{"formula": "monoclinic Cd2MgSeSTe", "sg": "No. 8", "xc": "PET-OMat-S+D3(BJ) (machine-learned potential)", "bulk elastic modulus [GPa]": 48}
{"formula": "CaIr2SiSn", "sg": "I4mm", "xc": "hybrid DFT (HSE06)", "softest optical mode frequency at q = 0 (negative if unstable) [1/cm]": 123.9}
{"formula": "orthorhombic AlInSc2N4", "sg": "No. 65", "xc": "PET-OMat-S (machine-learned potential)", "Hill-averaged shear modulus G_H [GPa]": 131.8, "VRH Young's modulus [GPa]": 321.9, "ν (Hill average)": 0.222, "polycrystalline longitudinal sound velocity [km s⁻¹]": 8.301, "isotropic aggregate V_S [km s⁻¹]": 4.964, "θ_D from elastic constants [K]": 731.6}
{"formula": "monoclinic MoTaNb2", "sg": "No. 12", "xc": "DFT (r2SCAN)", "D_calc [g cm⁻³]": 11.10, "average nearest-neighbor distance [Å]": 2.767, "a-axis length [Å]": 5.533, "b-axis length [Å]": 9.198, "c-axis lattice parameter [Å]": 2.893, "angle between the a and c axes of the conventional cell [°]": 109.9}
{"formula": "orthorhombic Ir2HfSc", "sg": "No. 65", "xc": "rev-vdW-DF2", "mean atomic volume [Å³ per atom]": 17}
{"formula": "tetragonal CuMnSrP2", "sg": "No. 119", "xc": "hybrid DFT (HSE06)", "remark": "not the ground state", "electronic DOS in a window of about ±0.2 eV centered on the Fermi energy [states/eV per atom]": 0.193, "spin polarisation of the electronic states near the Fermi level [%]": 99.97, "maximum site-projected spin moment [μB]": 4.073}
{"formula": "Li2O", "sg": "Pnma", "case": "-2.4% biaxial strain in the (001) plane", "xc": "DFT (PBEsol)", "static relative permittivity": 12, "experiment": "Li2O (Fm-3m): static permittivity = 8.06 (by infrared reflectivity, on a single crystal)"}
{"formula": "anatase (titanium dioxide)", "xc": "DFT (r2SCAN)", "Hill-averaged shear modulus G_H [GPa]": 63.08, "VRH Young's modulus [GPa]": 171.0, "second-order elastic constant C11 [GPa]": 371.3, "second-order elastic constant C12 [GPa]": 150.4, "second-order elastic constant C13 [GPa]": 150.7, "experiment": "TiO2 (phase not stated): shear modulus = 111 GPa, Young's modulus = 288 GPa (polycrystal, 298 K)"}
{"formula": "tetragonal Ga2InN3", "sg": "No. 119", "xc": "DFT (PBEsol)", "mean atomic volume [Å³ per atom]": 13}
{"formula": "trigonal Ga3NPSb", "sg": "No. 156", "case": "external pressure of 8 GPa", "xc": "DFT (r2SCAN)", "softest optical mode frequency at q = 0 (negative if unstable) [1/cm]": 40.70}
{"formula": "Hf3ZrCl8", "sg": "R3m", "xc": "HSE06+D3", "mean atomic volume [Å³ per atom]": 21}
{"formula": "tetragonal In2Pd", "sg": "No. 140", "xc": "HSE12", "computed electronic band gap [eV]": 0.0}
{"formula": "monoclinic PtZr2HfS8", "sg": "No. 12", "xc": "DFT (r2SCAN)", "remark": "doubtful", "conduction-band effective mass [m_e]": 0.44}
{"formula": "rhombohedral CdBaS2O8", "sg": "No. 148", "case": "using the BaMgS2O8 cell parameters", "xc": "hybrid DFT (HSE06)", "computed electronic band gap [eV]": 6.9}
{"formula": "monoclinic barium indate (Ba2In2O5)", "sg": "No. 14", "xc": "DFT (PBEsol)", "remark": "doubtful", "hole conductivity effective mass (directional harmonic mean) [m_e]": 2.392}
{"formula": "hexagonal SnPt3", "sg": "No. 194", "xc": "DFT (r2SCAN)", "computed electronic band gap [eV]": 0.0}